- rhombohedral AgBiSe₂: PBEsol density ρ 8.296 g/cm³, mean nearest-neighbour distance 2.843 Å, lattice parameter a 4.133 Å, lattice constant c 19.27 Å, Bi-site bond length averaged over the 6 nearest neighbours 2.950 Å [lab value: a = 4.165, c = 19.793 Å (diffraction); AgBiSe2 (room-temperature phase, hexagonal, P-3m1): density 7.94 g/cm³ (298 K, X-ray)]
- face-centered cubic Ti: PBEsol density ρ 4.772 g/cm³, mean nearest-neighbour distance 2.867 Å, lattice parameter a 4.054 Å, smallest separation between any titanium atom and another atom 2.867 Å [lab value: Ti (fcc, Fm-3m): a = 4.116 Å (film, nanostructure, nanocrystalline, ECR plasma sputtered on NaCl, X-ray and electron diffraction); Ti (α, hexagonal, P63/mmc): density 4.5 g/cm³]
- SnO₂ (tin oxide) (P4₂/nmc): PBE density ρ 7.007 g/cm³, lattice parameter a 3.598 Å, lattice constant c 5.519 Å, Sn-site bond length averaged over the 4 nearest neighbours 2.050 Å [lab value: SnO2 (cassiterite, P42/mnm): density 7 g/cm³ (synthetic)]
- BeY₃PS₄ (P-43m), -4.5% biaxial strain parallel to (001): PBE density ρ 3.707 g/cm³, mean nearest-neighbour distance 2.348 Å, distance from sulfur to the closest atom in its first coordination shell 2.037 Å, longest S–neighbour distance in the first coordination sphere 2.037 Å, relative change in the (001) interplanar spacing 5.497 %